Calculated properties

* Zr2Ag3 (P4/nmm): DFT (PBEsol) electronic density of states near the Fermi level (within about 0.2 eV) 0.630 states/eV per atom, G_H 42.11 GPa, polycrystalline Young's modulus (Hill) 113.7 GPa, elastic constant C11 145.7 GPa, elastic constant C12 127.3 GPa, elastic constant C13 101.7 GPa
* Bi4Si3O12 (I-43d), Ni substituting for Bi, 1 in 8: r2SCAN meta-GGA (remark: doubtful: the run may have ended in a false, metastable or unconverged electronic or spin state) net spin magnetisation per cell 3 Bohr magnetons
* LiYW2O8 (No. 13), neutral W antisite on the Y site, 48-site supercell: r2SCAN meta-GGA net spin magnetisation per cell 3 Bohr magnetons
* α-NiMoO4 (No. 12): LDA+U highest spin moment of any atom 1.670 Bohr magnetons [experimental value: ordered moment 1.62 μB (for Ni, 1.5 K, neutron powder diffraction)]
* YRh4CuGa2 (No. 123), neutral Rh antisite on the Ga site (8-fold site), 32-atom supercell, elemental reference states: HSE06 hybrid DFT (remark: doubtful: it includes the strain energy of another functional's geometry) defect formation energy 4.03 eV
* Cd2HgSeTe2 (Cm), (010) surface, 6.8 Å film: HSE06 hybrid DFT electron affinity (EA) 3.76 eV
* RuCo2Al3 (No. 123), Mn dopant on a Ru site, substituted fraction x = 1/4: mBEEF (remark: doubtful) electronic density of states near the Fermi level (within about 0.4 eV) 0.307 states/eV per atom, spin polarisation near the Fermi level -12.15 %, net spin magnetisation per cell 3.842 Bohr magnetons, highest spin moment of any atom 3.244 Bohr magnetons
* thortveitite-type Sc2Si2O7, Y dopant on a Sc site, substituted fraction x = 1/6: HSE06 hybrid DFT calculated largest energy gap near the Fermi level 6.472 eV, calculated electronic gap between occupied and empty levels 6.472 eV
* brownmillerite-type Ca2Al2O5: r2SCAN meta-GGA formation energy per atom -3.35 eV per atom [experimental value: Ca2Al2O5 (phase not stated): formation enthalpy -704 kcal/mol (298 K)]
* Ag9Cu (No. 10): PET-OMat-S (machine-learned potential) V/N 17.3 Å^3/atom
* Zn6SSe2Te3 (No. 8), neutral S antisite on the Te site (site 2 of 3), 24-atom supercell, elemental reference states: MACE-MPA-0 (machine-learned potential) defect formation energy -0.51 eV
* Tl3PO4 (No. 173): HISS calculated largest energy gap near the Fermi level 3.842 eV, calculated electronic gap between occupied and empty levels 3.842 eV
* BaSi2 (P6/mmm), Au substituting for Si, 1 in 24: r²SCAN+SOC (remark: doubtful: the cells may differ in a second way, such as a distortion that only some of them made, so their differences needn't come from the stated change) electronic density of states near the Fermi level (within about 0.4 eV) 0.442 states/eV per atom
* FePt6Cu (No. 123): PBEsol+DMFT largest screened d-shell local moment in the paramagnetic phase 2.924 Bohr magnetons, maximum short-time (τ = 0) d-shell moment 3.070 Bohr magnetons
* Sr2CoWO6 (P21/c): HSE06 hybrid DFT calculated largest energy gap near the Fermi level 2.698 eV, calculated electronic gap between occupied and empty levels 2.698 eV, highest spin moment of any atom 2.704 Bohr magnetons [experimental value: ordered moment 2.35 μB (powder, for Co, 4 K, neutron diffraction)]
* AuInSb (F-43m), (110) surface, 4.7 Å film: r2SCAN meta-GGA surface energy γ 0.40 J/m2